First-principles data

Compound, Space group, System, Theory, Remark, Calculated band gap E_g [eV], experiment
Ga2BN2P, Imm2, -, LAK, -, 2.05, -
Be2Zn2TeSe3, Pm, "+2% biaxial strain in the (100) plane, other dimensions held", PBEsol, -, 1.32, -
CoSi2Al6, P-62m, -, HSE06, -, 0.00, -
Zn6S5O, Pm, -, r2SCAN, -, 1.43, -
Sc3CoAl3SiGe, P-6, -, HSE06, -, 0.00, -
HgZnSTe, I2_12_12_1, +0.75% uniaxial strain along [001], vdW-DF3-opt2, doubtful: the gap is so narrow that the bands may be crossed or inverted, 0.10, -
SnPbSi2O8, C2/m, -, r2SCAN50, -, 6.25, -
CuAg3In2, P2/m, -, HSE06, -, 0.00, -
Ca2In3GaTe8, Pm, +1.2% biaxial strain in the (010) plane, optPBE-vdW, -, 0.64, -
Ag2CdSiSe4, I-42m, "+1% uniaxial strain along [001], other dimensions held", HSE06, -, 1.32, -
hafnium disilicide, P6_222, -, HISS, -, 0.00, "HfSi2 (Cmcm): band gap 0 eV (metallic, no gap)"
CdBiSbF8, Cm, on the lattice of MgBiSbF8, DD-RSH-CAM, -, 7.47, -
HfSn3O8, P-4m2, -1% uniaxial strain along [001], optB88-vdW, -, 1.85, -
Sn3CSi6, Cm, -, PBEsol, -, 0.00, -
ZnGa2GeN4, I-42m, +3% biaxial strain in the (001) plane, HSE06, -, 2.69, "unstrained ZnGa2GeN4 (alloy, P63mc): band gap 3.02 eV"
Si3Ge2Sn, I-4m2, at 2 GPa, HSE12s, -, 0.64, -
Mg2Sc2Cd3Zn, P-4m2, -, rev-vdW-DF2, -, 0.00, -
Cd5STe2Se2, P1, -, HSE06, -, 1.48, -
CuScS2, I-42d, +3.38% shear strain between [001] and [110], DD-PBE0, -, 2.01, "unstrained CuScS2 (P3m1): band gap 2.05 eV (powder, diffuse reflection spectroscopy)"
NaLiCdO2, C2/m, -, EV93, -, 1.50, -
InGa2AlN2Sb2, Pm, -, HSE06, -, 0.00, -
Zr2NbCo2, Immm, -, HSE06, -, 0.00, -
BaCaZnBiAs, Cmc2_1, -, HSE06, -, 0.55, -
HfZrGe2O8, Cm, on the lattice of HfTiGe2O8, HSE03, -, 5.66, -
CdAu2Sn, Pm, -, WC, -, 0.00, -
Fr4ZnAs2, R-3m, -, HISS+SOC, -, 0.93, -
Sr2ScBiO6, I4/m, -, HISS+SOC, -, 4.54, -
MgHgZn2Te4, P3m1, -2% biaxial strain in the (0001) plane, PBEsol+D3(BJ), -, 0.37, -
LiNbRhTl, F-43m, -, WC, -, 0.68, -
FrCs3CuBr3, Amm2, -, HSE06, -, 2.66, -
ScCu4Cd, F-43m, +2.4% biaxial strain in the (110) plane, LDA, -, 0.00, -
Ga3AsSb2, P3m1, on the lattice of Al3AsSb2, LDA, -, 0.00, -